Crystal	Symmetry	System	Method	Remark	Result	lab value
CaMg₄Co	Cmmm, no. 65	-	DFT-PBE	-	highest spin magnetic moment among all atomic sites 0.670 μB	-
YFe₄Al₈	I4/mmm, no. 139	-0.8% biaxial strain in the (001) plane	DFT-PBEsol	-	cell volume per atom 14.0 Å3/atom	-
ordered Zr₀.₅Ti₀.₅O₂	P2₁2₁2, no. 18	-1.5% biaxial strain in the (010) plane, other dimensions held	DFT-PBE	-	calculated minimum direct band gap 2.740 eV	unstrained Zr0.5Ti0.5O2 (alloy, Pbcn): band gap 3.65 eV (diffuse reflectance at room temperature)
ZrNbN₂	P4/mmm, no. 123	-3% biaxial strain in the (001) plane	DFT-PBEsol	-	cell volume per atom 10.5 Å3/atom	-
Pt₂ZnSn	F4̄3m, no. 216	at 12 GPa	rev-vdW-DF2	-	cell volume per atom 16.0 Å3/atom	-
NaCrTe₂	R3̄m, no. 166	-	revPBE	-	total magnetic moment per atom 0.75 μB/atom	NaCrTe2 (P-3m1): saturation moment per atom 0.65 μB (single crystal, in a saturating field, 2 K, SQUID magnetometry)
Pb3WO5BrCl	Cmcm	-2% biaxial strain in the (010) plane	DFT-r2SCAN	-	calculated bandgap energy 2.62 eV	-
In2ClBr	P4/mmm	-	PET-MAD-S 1.6 (machine-learned potential)	-	min. optical phonon freq. at Γ (imag. as negative) -38.30 cm-1	-
MoFeGa₂Ge₂	P4̄m2, no. 115	-1.6% uniaxial strain along [100]	PET-OMat-S (machine-learned potential)	-	E_strain 0.434 meV atom⁻¹; stress along the uniaxial loading direction (positive for tension) -0.606 GPa	-
PtReS₄	P2/m, no. 10	-	vdW-DF-cx	-	density of states within about 0.2 eV of the Fermi energy 0.541 states/eV per atom	-
Cd₅ZnS₆	P3m1, no. 156	+0.5% biaxial strain in the (0001) plane	DFT-PBEsol	-	E_strain 0.358 meV atom⁻¹; average in-plane stress (tensile positive) 0.484 GPa	-
LaMg₂	P6₃/mmc, no. 194	on the lattice of CaMg2	r²SCAN+D3(BJ)	-	density of states within about 0.4 eV of the Fermi energy 0.954 states/eV per atom	-
NbFeSb	F-43m	+6.75% shear strain between [001] and [110]	DFT-PBEsol	without LO-TO splitting	maximum zone-center phonon frequency (no LO-TO splitting) 290 cm-1	-
PdPtGeSi	Pm, no. 6	-	DFT-r2SCAN	doubtful: it includes the strain energy of another functional's geometry	formation energy -0.53 eV atom⁻¹	-
niobium phosphide	I4₁md, no. 109	-	DFT-r2SCAN	-	cell volume per atom 15.9 Å3/atom	-
PbTiCSn	Pmm2, no. 25	-	DFT (LDA)	doubtful	mean magnitude of the group velocity on the Fermi surface 4.066 10⁵ m/s	-